Calculated properties

VOCl(0 0 1) surface (space group Pmmn) by r²SCAN+rVV10 => surface energy γ 0.12 J/m2
Hf2Zr2N3 (space group R-3m) by r2SCAN meta-GGA => crystallographic density D_x 10.21 g/cm³, formation energy ΔE_cp relative to the most competing phases 4 meV per atom, energy of cohesion 7.21 eV atom⁻¹, density of states at the Fermi level 0.34 per eV per atom
Cu3ScSe3 (space group R-3) by an optimally tuned hybrid (PBE-based) => tuned amount of Fock exchange in the short range 24.5 %, second central moment of the Wannier function used in the tuning procedure 3.48 Å²
FeNi5Al2 (space group Cmmm) by r2SCAN meta-GGA => enthalpy of formation -0.39 eV atom⁻¹
BaAl2O(BO3)2 (space group R32) by DD-r²SCANH with spin-orbit coupling => lowest direct band-to-band transition energy minus band gap in DD-r2SCANH 0.03 eV
BaWN3 (space group P21/c) by an optimally tuned hybrid (PBE-based, with a spin-orbit correction) => calculated lowest direct band gap minus fundamental band gap from the optimally tuned hybrid 0.04 eV
Ba2Ti6O13 (space group C2/m) by r²SCAN+U => incompressibility 137 GPa
SrGa2Te4 (space group Cccm) by DD-r²SCANH with spin-orbit coupling => lowest direct band-to-band transition energy minus band gap in DD-r2SCANH 0.29 eV
BaCe2EuO6 (space group Pmc21) by HSE06 hybrid DFT => atomic volume 16.3 Å³/atom
Ag15CuAl16Se8S24(1 1 2) surface (space group P1) by r2SCAN meta-GGA => surface energy γ 0.52 J/m2
orthorhombic Cr7C3 by DFT (PBEsol) => enthalpy of formation -0.19 eV atom⁻¹ [experimental value: formation enthalpy = -149.2 kJ/mol (298 K, adiabatic oxygen combustion calorimetry)]
C15 NdIr2(3 1 1) surface by DFT (PBEsol) => work function φ 3.84 eV